Calculated properties

* BaMg2Ge2 [I4/mmm], (100) face, 9.2 Å film: r²SCAN surface energy 0.89 J/m^2
* Na3Sr3Sb2Bi [P-62m], (10-10) surface, 14.2 Å film: r²SCAN EA 2.12 eV
* MgMnPd14 [P4/mmm], neutral V_Pd (site 5 of 5), 32-atom cell: GGA-PBEsol electronic density of states near the Fermi level (within about 0.4 eV) 1.238 states/eV per atom, spin polarization P close to the Fermi level 4.59 %, maximum local spin moment 3.960 μ_B
* Rh7Co2 [P-31m], (0001) face, 12.8 Å film: PBEsol+DMFT (remark: not the ground state) largest persistent d-electron local moment in the paramagnet 1.132 μ_B, largest instantaneous d-electron local moment 1.788 μ_B, quasiparticle mass enhancement 1/Z 1.844
* CaCo2As2 [Cmme], Na_Ca, 1 in 6: GGA-PBEsol a-axis length 5.708 angstrom, b-axis length 5.711 angstrom, unit-cell edge length c 9.391 angstrom, average of the 18 shortest interatomic distances from the doping site 3.140 angstrom, change in average atomic volume -0.258 %
* CuV2O6 (copper metavanadate) [P-1]: GGA-PBEsol maximum local spin moment 0.543 μ_B; vs measured: ordered moment = 0.7 μB (triclinic, for Cu, 0 K, powder neutron diffraction with NMR extrapolation)
* Ta5NbW [Cm]: GGA-PBEsol computed energy gap 0.00 eV
* Ti2FeIr [Fm-3m], Ni_Fe, 1 in 8: GGA-PBEsol (remark: doubtful: the cells may be in different spin or electronic states, so their differences needn't come from the stated change) spin polarization P close to the Fermi level 25.44 %, total spin moment per cell 4.98 μ_B
* Hf2GeSb [P63/mmc], neutral V_Ge, 32-atom cell: HISS electronic density of states near the Fermi level (within about 0.4 eV) 0.383 states/eV per atom
* ZrRuPdGa [I-4m2], neutral Ru_Zr, 32-atom cell, from the pure elements: HSE (remark: doubtful: it includes the strain energy of another functional's geometry) defect formation enthalpy ΔH_f 2.81 eV
* TaRu2 [I41/amd]: PET-OMat-S (machine-learned potential) mean atomic volume 15.3 Å^3/atom
* TaNbCo5Ni [P4/mmm]: r²SCAN+rVV10 electronic density of states near the Fermi level (within about 0.4 eV) 0.776 states/eV per atom
* InCu5Ga2 [I4/mmm]: GGA-PBEsol mean atomic volume 13.4 Å^3/atom
* Y4AuGaO [P21/m], neutral Y vacancy (next to 1 Au and 1 O), 28-atom cell: GGA-PBEsol electronic density of states near the Fermi level (within about 0.4 eV) 0.626 states/eV per atom
* Fe2Co [Fmmm], (001) face, 5.9 Å film: GGA-PBEsol vacuum work function 4.90 eV
* Y6BS5 [C2/m], (100) face, 9.4 Å film: SevenNet-l3i5 (machine-learned potential) surface energy 1.07 J/m^2
* Cs2ZrBr5I [I4mm], Ba_Cs, 1 in 8: r²SCAN total spin moment per cell 1 μ_B, maximum local spin moment 0.292 μ_B
* cubic perovskite BaMoO3 [Pm-3m]: HSE electronic density of states near the Fermi level (within about 0.4 eV) 0.319 states/eV per atom
* Ca2MgZn4Ge3 [P-4m2], neutral Mg_Ca, 30-atom cell: GGA-PBEsol electronic density of states near the Fermi level (within about 0.4 eV) 0.227 states/eV per atom
* ordered Zr0.5Ti0.5Se1.5Te0.5 [P3m1], Nb_Ti, 1 in 4: r²SCAN+D3(BJ) electronic density of states near the Fermi level (within about 0.4 eV) 0.353 states/eV per atom
* ordered BaVNiAs0.5P1.5 [C2]: GGA-PBEsol mean atomic volume 19.1 Å^3/atom
* GeGaF5 [C2/c]: DFT-LDA electron effective mass 0.87 m₀
* Cu2SiTe4 [P-42m]: HSE12 electronic density of states near the Fermi level (within about 0.4 eV) 0.533 states/eV per atom
* In2Al2N3P [Cmm2]: GGA-PBEsol mean atomic volume 14.9 Å^3/atom